Calculated properties

Ge5Si6C5 in Cm, at 8 GPa; GFN1-xTB (tight binding); calculated band gap: 0.00 eV
cadmium zinc telluride Cd2ZnTe3 in Cm, +0.5% uniaxial strain along [001]; RPBE; calculated band gap: 0.72 eV
GaTe in R3m; rev-vdW-DF2 (remark: doubtful: the gap is so narrow that the bands may be crossed or inverted); calculated band gap: 0.14 eV [measured: GaTe (monoclinic layered, C2/m): band gap = 1.66 eV (photoluminescence)]
lithium bismuthide in P6_3/mmc, -0.8% uniaxial strain along [0001]; DFT (PBE); calculated band gap: 0.42 eV [measured: unstrained Li3Bi (Fm-3m): band gap = 0.7 eV (thermal gap)]
BiSb3Sn4O14 in R-3m; PBE+D3(BJ); calculated band gap: 2.05 eV
tin germanide SnGe7 in P3m1, +1.5% biaxial strain in the (0001) plane; PW91; calculated band gap: 0.00 eV [measured: SnGe7 (alloy, Fd-3m): band gap = 0.44 eV (film, 295 K, micro-photoluminescence peak of the direct band-edge emission)]
hexagonal LiO in P63/mmc; PBE+D3(BJ); calculated band gap: 2.05 eV [measured: optical gap = 3.0 eV (powder, 295 K, UV/Vis diffuse reflectance)]
thorium osmium silicide ThOs2Si2 in I4/mmm, +1.5% uniaxial strain along [001]; DFT (LDA); calculated band gap: 0.00 eV
potassium tantalum niobium oxide K2TaNbO6 in Fm-3m; hybrid DFT (HSE06); calculated band gap: 3.08 eV [measured: KTa0.5Nb0.5O3 (alloy): band gap = 3.6 eV]
tin cadmium oxide SnCdO2 in P4mm, on the lattice of SnZnO2; DFT (r2SCAN); calculated band gap: 0.69 eV
zirconium disulfide in Pca2_1; r2SCAN+rVV10+SOC; calculated band gap: 1.23 eV [measured: ZrS2 (1T octahedral layered, P-3m1): band gap = 1.68 eV]
indium disilicate in Fd-3m; HSE06@PBE; calculated band gap: 3.73 eV